Simulation summary

NiFeF6 (P-1, triclinic) by r2SCAN+U => magnetic moment 0.00 μB per atom
La2CrOI6 (P21/m, monoclinic) by r2SCAN+U => magnetic moment 0.00 μB per atom
ThNiP (P-6m2) by r2SCAN meta-GGA => density 9.69 g/cm³, energy above competing phases 26 meV/atom, cohesive energy 5.94 eV/atom, states at Fermi level 0.85 per eV per atom
IrSbTe (Pca21) by r2SCAN+rVV10 => formation energy -0.49 eV per atom
CaPd2Si (R-3m, rhombohedral) by r2SCAN meta-GGA => formation energy -0.73 eV per atom
NaMn3V4O12 (Im-3, cubic) by r2SCAN meta-GGA => density 4.93 g/cm³, cohesive energy 5.61 eV/atom, states at Fermi level 0.29 per eV per atom
Li8Tc6O25 (P1), no spin by r2SCAN meta-GGA => calculated band gap 1.69 eV
Sc3Si5 (P-62m, hexagonal) by r2SCAN meta-GGA => formation energy -0.63 eV per atom; vs lab value: Sc3Si5 (AlB2 type, P6/mmm): formation enthalpy -569 kJ/mol (298 K)
EuTiNb2N4 (P-3m1) by HSE06 hybrid DFT => largest atomic moment 6.69 μB, magnetisation 0.92 T, lead of parallel spins over the best other order 19 meV per magnetic atom
Ba2AcNbO6 (Imm2, orthorhombic) by r2SCAN meta-GGA => magnetic moment 0.00 μB per atom
Fe3Al (Fm-3m) by r2SCAN meta-GGA => volume 12.1 Å³ per atom
γ-Ti3O5 by DFT (PBE) => formation energy -2.94 eV per atom; vs lab value: Ti3O5 (C2/m): formation enthalpy -2459 kJ/mol (298 K, Kubaschewski thermochemical tables)
BaPtSn2Bi (I4mm, tetragonal) by r2SCAN meta-GGA => formation energy -0.68 eV per atom
CoPd8 (I4/mmm, tetragonal) by r2SCAN meta-GGA => density 11.48 g/cm³, energy above competing phases -12 meV/atom, cohesive energy 4.19 eV/atom, states at Fermi level 0.97 per eV per atom
Ag2F5 (P4/m) by r2SCAN meta-GGA => density 3.98 g/cm³, states at Fermi level 0.17 per eV per atom
Co3Si (P63/mmc, hexagonal), double counting: fixed, kelvin: 600 by PBEsol+DMFT at 600 K with a fixed double counting => magnetic ions' share of the states at the poorer edge of the gap by DMFT, taken as 0 if there is no gap or a wide band sets it 0.0 %
β-PdH by DFT (PBE) => formation energy -0.06 eV per atom
Er3Au3Sb4 (I-43d) by r2SCAN meta-GGA => formation energy -0.89 eV per atom
Pt3Ga3Ge4 (Im-3m, cubic), spin-unpolarized by r2SCAN+rVV10 => volume 16.9 Å³ per atom
Rb2CuMnCl6 (I4/mmm, tetragonal) by DFT (PBE) => largest atomic moment 3.66 μB, magnetisation 0.18 T, lead of parallel spins over the best other order 14.8 meV per magnetic atom
(SOCl2)(PO2Cl3) (P1, triclinic) by r2SCAN+rVV10 => formation energy -0.92 eV per atom
TlOsO4 (I41/a) by r2SCAN meta-GGA => formation energy -1.02 eV per atom
Ce3Sc2Zr2Cu3 (P4/mmm, tetragonal) by DFT (PBE) => formation energy -0.13 eV per atom
Mg2FeO4 (I41/amd, tetragonal) by r2SCAN+U => formation energy -2.21 eV per atom
YTh2Mg3 (P-3m1, trigonal) by r2SCAN meta-GGA => shear modulus 28 GPa, Young's modulus 70 GPa
NaGaGe2O6 pyroxene by r2SCAN+rVV10 => calculated least direct gap 3.85 eV
SnTaS3 (Pnma) by r2SCAN+rVV10 => volume 21.6 Å³ per atom
Os2Si3C (I-4m2, tetragonal) by r2SCAN meta-GGA => magnetic moment 0.00 μB per atom
Re2CoNiSi2 (Cmcm, orthorhombic) by r2SCAN meta-GGA => density 12.97 g/cm³, energy above competing phases 63 meV/atom, cohesive energy 5.92 eV/atom, states at Fermi level 0.39 per eV per atom
MnTcO3 (Pnma), transition: Néel by r2SCAN+U fit to orders => mean-field Néel temperature by the fit to orders 647 K, Curie-Weiss temperature by the fit to orders -620 K, magnon bandwidth by the fit to orders 143 meV, magnon speed by the fit to orders 17.8 km/s
TlCuS (P213, cubic) by r2SCAN+rVV10 => bulk modulus 59 GPa
LiCoVSiO6 (C2), gap: HSE06, wavelength: 589, thickness: 500 by r2SCAN+U with independent particles and HSE06's gap, at 589 nm => refractive index at 589 nm, if that lies below the direct gap 2.05, birefringence at 589 nm, if that lies below the direct gap 0.086